Experimentally, Cd2P3I (C2/c) has a band gap of 1.74 eV (powder). DFT-HSE06 gives Cd2P3I (space group C2/c) a computed band gap of 1.79 eV.

DFT-r2SCAN gives Ru2Ca (space group Fd-3m) a net magnetic moment of 0.63 μB/atom.

DFT-r2SCAN predicts that MoLiO3 (space group Pnma) has a volume of 10.2 Å³/atom.

Boltzmann equation in r2SCAN predicts that ZrCuSiAs-type ZnLaAsO (temperature: 300) has a mean lattice thermal conductivity at 300 K by the Boltzmann equation in r2SCAN of 5.95 W/(m K).

an independent-particle absorption spectrum (r2SCAN, shifted to HSE06's gap) gives BaWO2F4 (space group Cm) (gap: HSE06, wavelength: 589, thickness: 500) a computed height of the onset of absorption above the band gap of 0.19 eV, a refractive index at 589 nm of 1.74 and a birefringence at 589 nm of 0.209.

DFT-r2SCAN predicts that ordered LiBTe0.5Se1.5 (space group C2) has a computed least direct gap of 2.12 eV.

DFT-r2SCAN predicts that RuThP (space group Pnma) has a share of sunlight that a flat surface absorbs of 49 %, a plasmonic quality −ε1/ε2 at 633 nm of 0.00, a reflectance at 633 nm of 48 %, a transmittance of daylight through a film 10 nm thick of 22 % and a contrast of the reflectance between polarisations at 633 nm of 1 points.

DFT-r2SCAN gives ordered Ba0.5Sr0.5Se0.5S0.5 (space group R3m) a mean electron effective mass of 0.43 m_e.

DFT-r2SCAN gives FeVP (space group Pnma) a density of 6.77 g/cm³, an energy above competing phases of -77 meV/atom, a cohesive energy of 4.95 eV/atom and a states at Fermi level of 0.24 per eV per atom.

DFT-r2SCAN gives CdCu2Zr2 (space group P4/mbm) a computed band gap of 0.00 eV.

DFT-r2SCAN gives TaHf2O2N3 (space group Cmcm) a computed band gap of 2.28 eV.

DFT-r2SCAN predicts that Hg3Mg4P2 (space group I4/mmm) has a volume of 21.4 Å³/atom.

DFT-r2SCAN predicts that GaRuTcW (space group F-43m) has a volume of 14.3 Å³/atom.

r2SCAN, of the electrons alone, at long wavelengths gives Sc3Ag2RbTe6 (space group C2/m) a birefringence of 0.217 and a refractive index of 3.080.

r2SCAN+rVV10 gives AlGa6Cd (space group Pm) a highest plasma frequency of any direction of 6.52 eV and a difference between the highest and the lowest plasma frequency of 3.85 eV.

r2SCAN+rVV10 gives K4S3Cl2 (space group Pmn21) a density of 2.12 g/cm³, an energy above competing phases of 58 meV/atom and a cohesive energy of 3.23 eV/atom.

r2SCAN+U gives Li2VO3 (space group C2/m) a largest atomic moment of 0.78 μB, a magnetisation of 0.00 T and a lead of parallel spins over the best other order of -9 meV per magnetic atom.

DFT-PBEsol predicts that In2MgTe (space group I4/mmm) has a net magnetic moment of 0.00 μB/atom.

linear response in PBEsol gives Rh6CaSi4 (space group P-6m2) an electron-phonon coupling λ of 0.21.

DFT-r2SCAN predicts that TlSe-type InTlS2 (space group I4/mcm) has a net magnetic moment of 0.00 μB/atom.

DFT-r2SCAN predicts that MoNb2Si2 (space group C2/m) has a formation energy of -0.42 eV/atom.

strained cells' levels (r2SCAN, without spin-orbit coupling) gives NbNaO2 (space group P63/mmc) (temperature: 300, bands: hse06, carriers: holes, doping: 19) a holes' deformation potential of 3.0 eV.

Experiment gives Al2Cu (I4/mcm) a volume of 14.96 Å³/atom (diffraction). DFT-r2SCAN gives fluorite-type Al2Cu a volume of 15.7 Å³/atom.

DFT-r2SCAN predicts that YRu3B2 (space group P6/mmm) has a resistivity at 300 K of a square wire 8 nm wide in r2SCAN of 30.0 μΩ cm.